First-principles data

| formula | symmetry | system | experiment | method | remark | result |
|---|---|---|---|---|---|---|
| TlLaO<sub>2</sub> | R-3m, rhombohedral | - | - | HSE06 hybrid DFT | - | volume 19.4 A^3/atom |
| Li2Mg5Ge2Te8 | P-3m1 | - | - | DD-r2SCANH with spin-orbit coupling | - | theoretical band-gap energy 1.55 eV |
| cubic perovskite RbGeBr<sub>3</sub> | - | - | RbGeBr3 (Pna21): volume = 34.80 Å³/atom (diffraction) | r2SCAN meta-GGA | - | volume 33.3 A^3/atom |
| Tl<sub>3</sub>SeI | I4mm, tetragonal | - | - | r2SCAN+rVV10 | - | ΔE<sub>f</sub> -0.46 eV/atom |
| BaAg<sub>2</sub>S<sub>2</sub> | R-3m, rhombohedral | - | - | r2SCAN+rVV10 with independent particles and r2SCAN+rVV10's gap, at long wavelengths | - | Δn(ω→0) in the IPA 0.225; zero-frequency IPA refractive index n(0) 2.67 |
| Pb<sub>2</sub>Fe(CN)<sub>6</sub> | P-3, trigonal | - | - | r2SCAN+rVV10 | - | ΔE<sub>f</sub> 0.17 eV/atom |
| PaFe2Si2 | I4/mmm | - | - | DFT (PBE) | - | calculated density 8.95 g/cm³; energy above the convex hull of competing phases -78 meV/atom; cohesive energy of the solid 5.87 eV/atom; D(E<sub>F</sub>) 0.69 per eV per atom |
| RuRhSb<sub>2</sub> | P2<sub>1</sub>/c, monoclinic | element: Sb | - | PBEsol, harmonic | - | Sb RMS thermal displacement per Cartesian direction at 298 K from PBEsol 0.064 Å |
| Na<sub>2</sub>CaTl | P4mm, tetragonal | - | - | r2SCAN+rVV10, from the optical spectrum | - | ħω_p (Drude) 4.56 eV |
| TlCuZrSe<sub>3</sub> | Cmcm, orthorhombic | - | - | r2SCAN meta-GGA | without LO-TO splitting | maximum zone-center phonon frequency (no LO-TO splitting) 226 cm⁻¹ |
| BeTe | F-43m | - | - | r2SCAN meta-GGA | - | m<sub>e</sub>* 0.37 mₑ |
| SrTiGeO5 | Cc | - | - | r2SCAN meta-GGA | - | theoretical band-gap energy 3.34 eV |
| AuIn2 | Fm-3m | - | density = 10.3 g/cm³ | r2SCAN meta-GGA | - | calculated density 9.99 g/cm³; cohesive energy of the solid 3.05 eV/atom; D(E<sub>F</sub>) 0.33 per eV per atom |
| Na3Cu3As2 | R-3m | - | - | HSE06 hybrid DFT | - | theoretical band-gap energy 0.93 eV |
| Sc<sub>2</sub>Br<sub>3</sub>Cl<sub>3</sub> | R3, rhombohedral | - | - | HSE06 hybrid DFT | - | theoretical E<sub>g</sub>^dir 4.68 eV |
| Zr<sub>3</sub>Nb<sub>2</sub>Si<sub>3</sub>C | P6<sub>3</sub>/mcm, hexagonal | - | - | a learned potential, Reuss's bound at 300 K, on a structure that the potential relaxed and DFT didn't | - | bulk modulus in the Reuss approximation at room temperature computed with a machine-learned force field 176.9 GPa |